Simulation summary

Within PET-OMat-S+D3(BJ) (machine-learned potential), ordered AlAs<sub>0.5</sub>P<sub>0.5</sub> (P-4m2) (2 + 2 superlattice) is found to have a volume per atom of 21.5 Å3/atom.

In experiments on LuVO4 (I41/amd), the volume is 12.80 Å³/atom (298 K, diffraction). Within LDA, zircon-type LuVO4 (I41/amd) is found to have a volume per atom of 12.2 Å3/atom.

Within BLYP, CsCl-type IrAl is found to have a volume per atom of 14.4 Å3/atom.

Measurements on CoSi2 (Fm-3m) at ambient pressure find a volume of 12.87 Å³/atom (diffraction). Within PBE, fluorite-type CoSi<sub>2</sub> (at 20 GPa) is found to have a volume per atom of 11.7 Å3/atom.

As measured, YZn (Pm-3m) has a volume of 22.90 Å³/atom (diffraction). Within PBE, B2 YZn (Pm-3m) is found to have a volume per atom of 22.5 Å3/atom.

In experiments on NaCl (Fm-3m), the volume is 22.43 Å³/atom (298 K, diffraction). rock-salt NaCl (Fm-3m) was studied in LDA, where its volume per atom equals 20.5 Å3/atom.

In experiments on LaAlGe (I41md) at ambient pressure, the volume is 23.23 Å³/atom (diffraction). LaAlGe (I4<sub>1</sub>md) (at 1.5 GPa) was studied in PBE+D3(BJ), where its volume per atom equals 22.4 Å3/atom.

Within GFN1-xTB (tight binding), ordered Si<sub>0.5</sub>Ge<sub>0.5</sub> (P-3m1) is found to have a volume per atom of 23.1 Å3/atom.

ordered Ge<sub>0.5</sub>Si<sub>0.5</sub>C (P-4m2) was studied in PBEsol, where its volume per atom equals 11.1 Å3/atom.

As measured, ZnTe (F-43m) has a volume of 28.22 Å³/atom (diffraction). cubic ZnTe was studied in MS2, where its volume per atom equals 27.9 Å3/atom.

Measurements on Mo (Im-3m) find a volume of 15.57 Å³/atom (diffraction). Mo (Im-3m) was studied in r²SCAN, where its volume per atom equals 15.7 Å3/atom.

In the lab, ScB2 (P6/mmm) at ambient pressure shows a volume of 10.08 Å³/atom (diffraction). Within PBEsol, AlB2-type ScB2 (P6/mmm) (at 5 GPa) is found to have a volume per atom of 9.6 Å3/atom.

In the lab, NiSi2 (Fm-3m) shows a volume of 13.17 Å³/atom (diffraction). Within PBE, NiSi2 (Fm-3m) is found to have a volume per atom of 13.4 Å3/atom.

As measured, Nb3In (Pm-3n) has a volume of 18.64 Å³/atom (diffraction). beta-W-type Nb<sub>3</sub>In was studied in r²SCAN, where its volume per atom equals 18.7 Å3/atom.

As measured, ScAu (Pm-3m) has a volume of 19.14 Å³/atom (diffraction). ScAu (Pm-3m) was studied in r²SCAN, where its volume per atom equals 19.4 Å3/atom.

Within LAK, HfTi (P4/mmm) is found to have a volume per atom of 21.0 Å3/atom.

In experiments on Si (Fd-3m), the volume is 20.02 Å³/atom (300 K, diffraction). Within modified Tersoff (force field), lonsdaleite Si is found to have a volume per atom of 20.1 Å3/atom.

Within LDA, TiAu2Al (Fm-3m) is found to have a volume per atom of 15.9 Å3/atom.

Within PBEsol, Rb2ClF (P4/mmm) is found to have a volume per atom of 29.8 Å3/atom.

CsCl-type CoAl (-2% uniaxial strain along [001]) was studied in optB88-vdW, where its volume per atom equals 11.3 Å3/atom.

Experimentally, NaF (Fm-3m) has a volume of 12.44 Å³/atom (303 K, diffraction). rock-salt NaF (Fm-3m) was studied in PBE, where its volume per atom equals 12.9 Å3/atom.

As measured, unstrained IrSn (P63/mmc) has a volume of 19.05 Å³/atom (diffraction). NiAs-type IrSn (P63/mmc) (+1.6% biaxial strain in the (0001) plane) was studied in PET-OMat-S (machine-learned potential), where its volume per atom equals 20.3 Å3/atom.

Within PET-OMAD-S (machine-learned potential), Ni<sub>3</sub>PtAl<sub>4</sub> (Im-3m) is found to have a volume per atom of 12.5 Å3/atom.

Within PBEsol, Cd<sub>3</sub>SnTe<sub>4</sub> (P4/mmm) is found to have a volume per atom of 27.9 Å3/atom.

When YS (Fm-3m) is measured, the volume is 20.65 Å³/atom (diffraction). rock-salt YS (Fm-3m) was studied in PBE, where its volume per atom equals 21.1 Å3/atom.

As measured, HfN (Fm-3m) at ambient pressure has a volume of 11.53 Å³/atom (diffraction). Within LDA, B1 HfN (at 12 GPa) is found to have a volume per atom of 10.8 Å3/atom.

Within BLYP, MgCN2 (R-3m) is found to have a volume per atom of 11.4 Å3/atom.

When unstrained SiC (F-43m) is measured, the volume is 10.35 Å³/atom (diffraction). 3C-SiC (+3% uniaxial strain along [111]) was studied in LDA, where its volume per atom equals 10.4 Å3/atom.

Y<sub>2</sub>AlN<sub>3</sub> (P-3m1) was studied in rSCAN, where its volume per atom equals 12.4 Å3/atom.

Measurements on OsAs2 (Pnnm) find a volume of 16.66 Å³/atom (298 K, diffraction). omeiite (OsAs<sub>2</sub>) was studied in PET-OMAD-S+D3(BJ) (machine-learned potential), where its volume per atom equals 16.4 Å3/atom.

Experiment gives Rb2PdBr6 (Fm-3m) a volume of 27.94 Å³/atom (diffraction). vacancy-ordered double perovskite Rb<sub>2</sub>PdBr<sub>6</sub> was studied in MACE-MPA-0+D3(BJ) (machine-learned potential), where its volume per atom equals 31.0 Å3/atom.

In experiments on BPO4 (I-4), the volume is 10.38 Å³/atom (diffraction). Within PBE, cristobalite-type BPO4 (I-4) is found to have a volume per atom of 11.0 Å3/atom.